First-principles data

r2SCAN run on HfCu2Si2 in Cmcm finished: average volume per atom = 14.3 Å^3/atom
HSE06 run on NaAlHfO4 in Pnma finished: average volume per atom = 12.1 Å^3/atom
r2SCAN run on Ta10NbPd in P4/mmm finished: average volume per atom = 17.7 Å^3/atom
r2SCAN run on La2Po2O in Ibam finished: average volume per atom = 30.1 Å^3/atom
r2SCAN+U+rVV10 run on LiNiF6 in R-3 finished: average volume per atom = 10.1 Å^3/atom
r2SCAN+rVV10 run on CdZn6Si42P6 in P-31m finished: average volume per atom = 21.4 Å^3/atom
rev-vdW-DF2 run on AgPdTe4 in P-3m1 finished: average volume per atom = 25.4 Å^3/atom
r2SCAN+rVV10 run on Ba3In2Te4 in P-3m1 finished: average volume per atom = 39.2 Å^3/atom
r2SCAN+rVV10 run on GaAl31Sb38 in R3 finished: average volume per atom = 29.8 Å^3/atom
r2SCAN run on GaAlO3 in R-3 finished: average volume per atom = 9.1 Å^3/atom
r2SCAN run on RhAuZn in P4/nmm finished: average volume per atom = 15.0 Å^3/atom
r2SCAN run on Ba2Sr6Hf2Sn2O14SeS in C2 finished: average volume per atom = 16.7 Å^3/atom
r2SCAN run on Pt3GaGe5 in Pmn21 finished: average volume per atom = 17.7 Å^3/atom
r2SCANh run on AuZn16Ge8Si8As31 in P1 finished: average volume per atom = 21.9 Å^3/atom
PBEsol run on Sc4Si2N in Pbam finished: average volume per atom = 17.5 Å^3/atom
HSE06 run on Ba2SrB3O3N3 in Cc finished: average volume per atom = 14.7 Å^3/atom
r2SCAN run on LaSbSiO6 in P312 finished: average volume per atom = 12.6 Å^3/atom
r2SCAN run on Ti3Au2C2 in P63mc finished: average volume per atom = 13.4 Å^3/atom
rev-vdW-DF2 run on SnBr2F2 in I4/mmm finished: average volume per atom = 26.4 Å^3/atom
r2SCAN run on Hf5Au2Zn in P4/nmm finished: average volume per atom = 19.7 Å^3/atom
r2SCAN run on TlLa4AlTiTa4O20 in P-1 finished: average volume per atom = 15.0 Å^3/atom
r2SCAN run on Ag2Si2O5 in I4/mcm finished: average volume per atom = 16.2 Å^3/atom
HSE06 run on Ba3Ti3O6(BO3)2 in P-62m finished: average volume per atom = 12.7 Å^3/atom [experiment: volume 13.03 Å³/atom (diffraction)]
r2SCAN run on Ca2Au9Zn2Sn in C222 finished: average volume per atom = 19.3 Å^3/atom
r2SCAN run on YNi6Si6 in P4/nbm finished: average volume per atom = 12.9 Å^3/atom
r2SCAN run on AgMg6AlSn8(BO3)16 in R-3 finished: average volume per atom = 9.7 Å^3/atom
r2SCAN run on Pb9Nb8S16F18 in P-3 finished: average volume per atom = 19.5 Å^3/atom
r2SCAN+rVV10 run on AuGaS2 in Ibam finished: average volume per atom = 21.5 Å^3/atom
r2SCAN run on rutile hafnium dioxide finished: average volume per atom = 12.5 Å^3/atom [experiment: HfO2 (P21/c): volume 11.53 Å³/atom (diffraction)]
r2SCAN run on Sc2Hf2ZrCoNi4Sn5 in C2 finished: average volume per atom = 19.1 Å^3/atom
r2SCAN run on LiBe2BO4 in Pmn21 finished: average volume per atom = 7.0 Å^3/atom
r2SCAN run on Re5Pd2 in R-3m finished: average volume per atom = 14.7 Å^3/atom